Computed values

| compound | space group | system | theory | remark | result | lab value |
|---|---|---|---|---|---|---|
| monoclinic Ga2S3 | Cc | C_{S} defect (site 1 of 3), 1 out of 24 | DD-RSH-CAM | doubtful: a hybrid seldom loses a moment, so this one has probably kept a false state from its start | calculated largest energy gap near the Fermi level 1.923 eV; calculated energy separation between the highest filled and lowest empty states 0.613 eV; total spin moment ms of the cell 0.000 μ_B; largest on-site spin moment 0.532 μ_B | undoped Ga2S3 (Cc): band gap = 3.2 eV |
| ordered Na0.5Li0.5YF4 | Cmcm | - | HSE06 | - | calculated largest energy gap near the Fermi level 9.572 eV; calculated energy separation between the highest filled and lowest empty states 9.572 eV | - |
| MgIn2Po4 | I-4 | neutral Va_{In} defect (site 2 of 2), supercell size: 35 atoms | SG4 | - | calculated largest energy gap near the Fermi level 0.526 eV; calculated energy separation between the highest filled and lowest empty states 0.000 eV | - |
| 6H-Ba3SrTa2O9 | - | S_{O} defect (5-fold site), 1 out of 18 | BLYP | - | calculated largest energy gap near the Fermi level 2.951 eV; calculated energy separation between the highest filled and lowest empty states 2.951 eV | - |
| LiCa3SbO6 | R-3c | - | v2-sregTM | - | calculated largest energy gap near the Fermi level 3.928 eV; calculated energy separation between the highest filled and lowest empty states 3.928 eV | - |
| C3Se2Cl4 | P2_1/m | neutral Va_{Se} defect, supercell size: 36 atoms | r2SCAN+D3(BJ) | - | calculated largest energy gap near the Fermi level 1.230 eV; calculated energy separation between the highest filled and lowest empty states 1.230 eV | - |
| KAgF4 | I4/mcm | - | PBEsol+D3(BJ) | - | calculated largest energy gap near the Fermi level 3.921 eV; calculated energy separation between the highest filled and lowest empty states 1.829 eV | - |
| MgC2 | P4_2/mnm | Cl_{Mg} defect, 1 out of 16 | rev-vdW-DF2 | - | calculated largest energy gap near the Fermi level 1.571 eV; calculated energy separation between the highest filled and lowest empty states 0.285 eV | - |
| NaMnO4 | P21/c | neutral Mn vacancy, 24-atom cell | HISS | doubtful | calculated largest energy gap near the Fermi level 1.184 eV | - |
| Fr2GeAs2 | C2/c | - | mBEEF | - | calculated largest energy gap near the Fermi level 1.291 eV; calculated energy separation between the highest filled and lowest empty states 1.291 eV | - |
| HfVO4 | C2/m | S_{O} defect (site 1 of 4), 1 out of 24 | HSE06 | - | calculated largest energy gap near the Fermi level 2.919 eV; calculated energy separation between the highest filled and lowest empty states 2.919 eV; total spin moment ms of the cell 6 μ_B; largest on-site spin moment 0.799 μ_B | - |
| CaSnN2 | R-3m | - | HSE06 | - | calculated largest energy gap near the Fermi level 2.794 eV; calculated energy separation between the highest filled and lowest empty states 2.794 eV | band gap = 2.3 eV (UV-vis diffuse reflectance) |